{"formula": "monoclinic HfZrCN", "sg": "Cm", "xc": "MACE-MPA-0 (machine-learned potential)", "atomic volume [Å^3/atom]": 12.4}
{"formula": "1T-hafnium diselenide", "case": "4 GPa", "xc": "PET-OMAD-S+D3(BJ) (machine-learned potential)", "atomic volume [Å^3/atom]": 20.9}
{"formula": "Zn2SnGeO6", "sg": "R3", "xc": "DFT-PBEsol", "atomic volume [Å^3/atom]": 10.4}
{"formula": "trigonal Nb-W-Mo compound Nb3W2Mo", "sg": "P3m1", "case": "ε_[11-20] = -0.8%, uniaxial", "xc": "optB88-vdW", "atomic volume [Å^3/atom]": 17.0}
{"formula": "cubic BaSrNiWO6", "sg": "F-43m", "case": "ε_[001] = -1.6%, uniaxial", "xc": "DFT-PBEsol", "atomic volume [Å^3/atom]": 12.4}
{"formula": "L12 TiPt3", "sg": "Pm-3m", "lab value": "volume 14.80 Å³/atom (diffraction)", "xc": "DFT-r2SCAN", "atomic volume [Å^3/atom]": 15.1}
{"formula": "tetragonal W2Si3C5", "sg": "I-4m2", "case": "under biaxial strain of -3% in the (001) plane", "xc": "DFT-PBEsol", "atomic volume [Å^3/atom]": 11.0}
{"formula": "Mo3WS8", "sg": "Imm2", "case": "+0.5% uniaxial strain along [100]", "xc": "PET-OMat-S+D3(BJ) (machine-learned potential)", "atomic volume [Å^3/atom]": 17.6}
{"formula": "vacancy-ordered double perovskite cesium hexachlorostannate", "sg": "Fm-3m", "case": "ε_[001] = +2.4%, uniaxial", "lab value": "unstrained Cs2SnCl6 (Fm-3m): volume 30.78 Å³/atom (diffraction)", "xc": "DFT (LDA)", "atomic volume [Å^3/atom]": 28.2}
{"formula": "W2MoO9", "sg": "P4/mmm", "xc": "PET-OMAD-S (machine-learned potential)", "atomic volume [Å^3/atom]": 13.7}
{"formula": "monoclinic Mg2PbGeO4", "sg": "Cm", "xc": "rev-vdW-DF2", "atomic volume [Å^3/atom]": 12.9}
{"formula": "trigonal ZnHgSSe", "sg": "P3m1", "case": "0.5 GPa", "xc": "PET-OMAD-S (machine-learned potential)", "atomic volume [Å^3/atom]": 23.6}
{"formula": "AgCu7O4", "sg": "R-3m", "xc": "PET-OMat-S+D3(BJ) (machine-learned potential)", "atomic volume [Å^3/atom]": 13.3}
{"formula": "trigonal SnSiGe2", "sg": "P3m1", "xc": "DFT-PBE", "atomic volume [Å^3/atom]": 25.9}
{"formula": "rhombohedral niobium zirconium oxide (NbZr3O8)", "sg": "R-3m", "case": "2.5 GPa", "xc": "r²SCAN+rVV10", "atomic volume [Å^3/atom]": 10.6}
{"formula": "Mo3SnS8", "sg": "Pmm2", "xc": "GFN1-xTB (tight binding)", "remark": "doubtful: it relaxed to a cell whose proportions differ from the given one's by over 8%", "atomic volume [Å^3/atom]": 18.1}
{"formula": "orthorhombic tantalum niobium selenide (TaNbSe5)", "sg": "Amm2", "xc": "DFT-PBEsol", "atomic volume [Å^3/atom]": 27.6}
{"formula": "rhombohedral Pb-Sn compound PbSn", "sg": "R-3m", "case": "CuPt-type input structure", "xc": "WC", "atomic volume [Å^3/atom]": 28.4}
{"formula": "SnGe5N8", "sg": "Pm", "case": "-1.2% biaxial strain in the (001) plane", "xc": "PET-MAD-S 1.6 (machine-learned potential)", "atomic volume [Å^3/atom]": 12.8}
{"formula": "B2 TaRu", "lab value": "volume 16.19 Å³/atom (diffraction)", "xc": "WC", "atomic volume [Å^3/atom]": 15.6}
{"formula": "monoclinic silica (SiO2)", "sg": "C2", "lab value": "SiO2 (P3221): volume 12.57 Å³/atom (diffraction)", "xc": "BKS (force field)", "atomic volume [Å^3/atom]": 17.6}
{"formula": "tetragonal yttrium scandium gallium nitride (Y2Sc5GaN8)", "sg": "P4/mmm", "case": "under biaxial strain of -2% in the (001) plane", "xc": "DFT-PBEsol", "atomic volume [Å^3/atom]": 11.5}
{"formula": "monoclinic TiGeSiO6", "sg": "P2", "case": "under biaxial strain of -1% in the (001) plane", "xc": "rigid-ion Morse (force field)", "atomic volume [Å^3/atom]": 16.5}
{"formula": "monoclinic In7GaNSb7", "sg": "Cm", "xc": "DFT-r2SCAN", "atomic volume [Å^3/atom]": 31.2}
{"formula": "B3 silver chloride", "lab value": "AgCl (Fm-3m): volume 21.33 Å³/atom (diffraction)", "xc": "DFT-r2SCAN", "atomic volume [Å^3/atom]": 26.8}
{"formula": "MgNiGe", "sg": "Pnma", "lab value": "volume 15.25 Å³/atom (293 K, diffraction)", "xc": "DFT-PBE", "atomic volume [Å^3/atom]": 15.3}
{"formula": "Au5Pd3Sn8", "sg": "P-3m1", "xc": "PET-OMat-S (machine-learned potential)", "atomic volume [Å^3/atom]": 22.6}
{"formula": "orthorhombic NiGe", "sg": "Pnma", "lab value": "volume 13.40 Å³/atom (diffraction)", "xc": "SevenNet-0 (machine-learned potential)", "atomic volume [Å^3/atom]": 13.6}
{"formula": "rhombohedral aluminum ruthenium iron oxide (Al2RuFeO6)", "sg": "R3", "xc": "PET-OMat-S (machine-learned potential)", "atomic volume [Å^3/atom]": 9.9}
{"formula": "phenacite-type germanium nitride", "case": "P63 starting geometry", "xc": "PET-MAD-S 1.6 (machine-learned potential)", "atomic volume [Å^3/atom]": 12.3}
{"formula": "tetragonal indium aluminum phosphide (In5AlP6)", "sg": "P-4m2", "case": "3 GPa", "xc": "SCAN", "atomic volume [Å^3/atom]": 23.6}
{"formula": "orthorhombic tungsten titanium vanadium oxide (W2TiVO8)", "sg": "Pmmm", "case": "under biaxial strain of -3% in the (001) plane", "xc": "DFT-PBE", "remark": "doubtful", "atomic volume [Å^3/atom]": 10.3}